DFT results

In3Te2S in P-3m1 / RPBE+D3 / calculated band gap: 0.00 eV
AgCuO2 in C2/m, (001) plane strained biaxially by -2% / DFT-PBE (remark: doubtful) / avg. in-plane stress (+ = tension): -2.493 GPa
SnGeSi2N4 in I-4, under 8 GPa / TPSS / calculated band gap: 0.00 eV
Li2AsTaO6 in R3 / MACE-MPA-0+D3(BJ) (machine-learned potential) / bulk modulus B: 90 GPa
In2GaAlO6 in P-6m2, (0001) plane strained biaxially by -0.5% / DFT-PBEsol / unit-cell parameter a: 3.277 Å / lattice parameter c: 12.04 Å / calculated density: 6.264 g/cc / avg. NN distance rNN: 1.962 Å / shortest center-to-vertex distance in the In coordination polyhedron: 2.179 Å / longest In bond length in the first coordination shell: 2.180 Å
ordered WS0.5Se1.5 in P3m1, under uniaxial strain of -1.5% in the [1-100] direction / PET-OMat-S+D3(BJ) (machine-learned potential) / cell volume per atom: 19.2 A^3/atom
LuYAl2O6 in P-3m1 / MACE-MPA-0+D3(BJ) (machine-learned potential) (remark: without LO-TO splitting) / highest phonon wavenumber at q = 0 (without LO–TO splitting): 839 cm-1
TlGaSeTe in C2 / rSCAN / calculated direct band gap: 0.674 eV
Fe2CoAu in P4/mmm / EAM (force field) (remark: doubtful: the cell is unstable against strain in DFT) / Voigt–Reuss–Hill shear modulus: 60.91 GPa / E_Hill: 164.4 GPa / elastic stiffness coefficient c11: 226.7 GPa / elastic stiffness coefficient c12: 170.1 GPa / elastic stiffness coefficient c13: 161.9 GPa / elastic stiffness coefficient c33: 204.5 GPa
In3As2Sb in Cm / PET-OMAD-S (machine-learned potential) / minimum optical phonon frequency ω_min at the Γ point (imaginary modes negative): 30.57 cm-1
AgIn2Sn2 in I4/mmm, -1% uniaxial strain along [110] / DFT-PBEsol / unit-cell parameter a: 3.233 Å / lattice parameter c: 22.91 Å / calculated density: 7.974 g/cc / avg. NN distance rNN: 3.105 Å / shortest center-to-vertex distance in the In coordination polyhedron: 3.233 Å / longest In bond length in the first coordination shell: 3.404 Å
KYS2 in R-3m / LAK / direction-averaged hole mass mh (harmonic mean): 0.640 m₀
anti-K2NiF4-type Sr4Sb2O / DFT-PBE / unit-cell parameter a: 5.006 Å / lattice parameter c: 17.40 Å / calculated density: 4.647 g/cc / avg. NN distance rNN: 2.872 Å
La2V2O7 in Fd-3m / DFT-PBEsol / calculated band gap: 0.00 eV
HfSnS2Se2 in P3m1 / optB88-vdW / calculated band gap: 0.24 eV
BaPd2CSe in P4mm, +2% biaxial strain in the (100) plane, other dimensions held / DFT (LDA) / density of electronic states g(E) within roughly 0.2 eV on either side of the Fermi level: 0.363 states/eV per atom
Pd3Zn3SnGe in Pm / DFT-PBEsol / unit-cell parameter a: 4.720 Å / b: 4.467 Å / lattice parameter c: 5.784 Å / calculated density: 9.628 g/cc / avg. NN distance rNN: 2.652 Å / β angle of the conventional unit cell: 91.59 °
W3MoGeSi7 in Cm / r²SCAN+rVV10 / density of electronic states g(E) within roughly 0.4 eV on either side of the Fermi level: 0.109 states/eV per atom
ordered MoSe0.5Te1.5 in P3m1, under uniaxial strain of -2% in the [0001] direction / rVV10 / average strain perpendicular to the loading direction: 0.212 %
LaAlY2O6 in P3m1 / DFT-PBE (remark: doubtful) / direction-averaged hole mass mh (harmonic mean): 7.672 m₀
TmLa in P-6m2 / DFT-PBE / cell volume per atom: 36.1 A^3/atom
ordered SnSe0.5Te0.5 in Cm, under uniaxial strain of +1.5% in the [001] direction / DFT-PBEsol / strain energy: 1.044 meV per atom / axial stress under uniaxial loading (tensile positive): 0.839 GPa
Na2CuF4 in P21/c / PBE+D3(BJ) / cell volume per atom: 12.4 A^3/atom; vs measured: volume 12.26 Å³/atom (diffraction)
Hg4SeTe3 in P3m1 / PET-OMAD-S (machine-learned potential) / minimum optical phonon frequency ω_min at the Γ point (imaginary modes negative): 13.44 cm-1